Simulation summary

DFT (r2SCAN) gives Sr2SiCN4 (No. 12) (-2.4% biaxial strain in the (001) plane) a volume per atom of 18.3 Å³ per atom. MS0 gives ZnCu3Ca2 (No. 166) (remark: doubtful: it includes the strain energy of another functional's geometry) a formation energy of -0.11 eV/atom. hybrid DFT (HSE06) gives RuTlRb2F6 (No. 225) a total magnetic moment per atom of 0.10 μ_B/atom. PET-OMat-S (machine-learned potential) predicts that PtNi2Ge4 (R-3m) (+2.4% biaxial strain in the (0001) plane, other dimensions held) has a strain energy of 15.02 meV atom⁻¹ and a mean in-plane normal stress in the tension-positive convention of 5.979 GPa. WC gives rhombohedral potassium niobium oxide a calculated E_g of 1.84 eV. DFT (PBEsol) predicts that iron(II) selenide (FeSe) (No. 194) has a calculated E_g of 0.00 eV. hybrid DFT (HSE06) gives Mn3Sn (P63/mmc) an electronic DOS in a window of about ±0.2 eV centered on the Fermi energy of 0.409 states/eV per atom, a spin polarization near E_F of -29.17 % and a maximum atom-resolved spin moment of 3.488 μB. Measurements on it find an ordered moment of 3 μB (for Mn, by neutron diffraction). DFT (r2SCAN) gives Hg3Cd4S6Se (No. 160) a formation energy of -0.53 eV/atom. PBEsol+D3(BJ) predicts that germanium(IV) sulfide (GeS2) (No. 92) has a calculated E_g of 1.76 eV. Experimentally, GeS2 (amorphous) has an optical gap of 3.15 eV. AM05 predicts that Sc4AsTeSeS (No. 74) (Imma order with 100% unlike pairs) (remark: doubtful: it includes the strain energy of another functional's geometry) has a configurational energy (P2/m ordering taken as zero) of 5.664 meV atom⁻¹. DFT (LDA) predicts that Li7Ag2 (P-31m) (remark: without LO-TO splitting) has a highest-frequency Γ mode without LO–TO splitting of 422 cm⁻¹. RPA@r²SCAN gives CSe2 (P42/mnm) (started as P41212) a formation energy of 0.65 eV/atom.